First-principles data

crystal  symmetry  case  theory  remark  result  measured
TaP₄  C2/c  -  HSE06 hybrid DFT  -  volume 17 Å³ per atom  -
CsRbLi₂Zn₂O₄  C222  under uniaxial strain of -2% in the [001] direction  r²SCAN+D3(BJ)-ATM  -  static dielectric constant 12  -
SiSe₂  P6₃mc  -  HSE06 hybrid DFT  -  calculated smallest direct gap 1.562 eV  -
Rh₃Pd₃Zn₃InGa₂  Cmm2  -  HSEsol  -  calculated band gap 0.0 eV  -
LiRhNiIn  F-43m  -  MS-B86bl  -  formation energy -0.2 eV per atom  -
LaLuCo2Si2  Imma  -  DFT (PBEsol)  -  elastic Debye temperature 271.2 K  -
Fr₂MoOI₅  I4mm  under uniaxial strain of -1.5% in the [110] direction  DFT (PBEsol)  not the ground state; without LO-TO splitting  highest zone-center phonon frequency 962 cm⁻¹  -
Zr₄GeC₂As  P-6m2  -  r2SCAN meta-GGA  -  volume 17 Å³ per atom  -
Sc₄TiVNi₆  C2/m  at a pressure of 10 GPa  DFT (PBEsol)  -  density of states within about 0.4 eV of the Fermi level 0.869 states/eV per atom  -
K₄SSe  R-3m  -  PET-OMAD-S (machine-learned potential)  -  bulk modulus 18 GPa  -
Nowotny–Juza LiZnAs  -  under uniaxial strain of +2% in the [110] direction  TASK  -  calculated smallest direct gap 1.813 eV  unstrained LiZnAs (F-43m): band gap 1.51 eV (300 K, optical absorption edge)
CaThBr₆  C2/m  -  r²SCAN+D3(BJ)  -  lowest optical phonon at the zone centre (negative if imaginary) 28.13 cm⁻¹  -
CuHg₂ScTe₄  Cm  -  HSE06 hybrid DFT  doubtful  hole mass (harmonic mean over directions) 0.310 m_e  -
CaMn3O6  R3  -  TPSS  -  largest spin moment on one atom 4.189 μB  -
HfTiMn₄  F-43m  -  PBEsol+DMFT  -  largest lasting moment of a d shell in the paramagnet 0.670 μB; largest instantaneous moment of a d shell 2.107 μB; mass enhancement of the quasiparticles 1.664  -
SrAl5  F-43m  on the lattice of SrMg5  DFT (PBEsol)  doubtful  density of states within about 0.2 eV of the Fermi level 0.601 states/eV per atom  -
SrIrZn2  R3m  -1.5% biaxial strain in the (0001) plane  HSE06 hybrid DFT  -  volume 22 Å³ per atom  -
Ta₅Ru  C2/m  -  r2SCAN meta-GGA  -  lattice constant a 10.32 Å; lattice constant b 3.244 Å; lattice constant c 6.496 Å; density 16.25 g/cm³; mean distance to the nearest neighbour 2.778 Å; β of the conventional cell 109.0 °  -
chalcopyrite ZnSiN₂  -  +1% biaxial strain parallel to (110)  HSE06 hybrid DFT  -  strain normal to the (110) plane -0.590 %  -
MnZn₅  Cmmm  -  DFT-LDA  -  density of states within about 0.2 eV of the Fermi level 0.428 states/eV per atom; spin polarisation near the Fermi level -24.59 %; largest spin moment on one atom 2.261 μB  -
Rh₂PtCuAl₄  C222  -  r²SCAN+SOC  -  density of states within about 0.2 eV of the Fermi level 0.297 states/eV per atom  -
MgY2Ni2  Immm  at 1.5 GPa  DFT-LDA  -  volume 18 Å³ per atom  -
Nb₅Mn  Cmmm  -  HSE06 hybrid DFT  -  lowest optical phonon at the zone centre (negative if imaginary) 120.4 cm⁻¹  -
Na3HF2  Immm  +1.6% uniaxial strain along [001]  evGW0@r²SCAN  -  calculated smallest direct gap 9.607 eV  -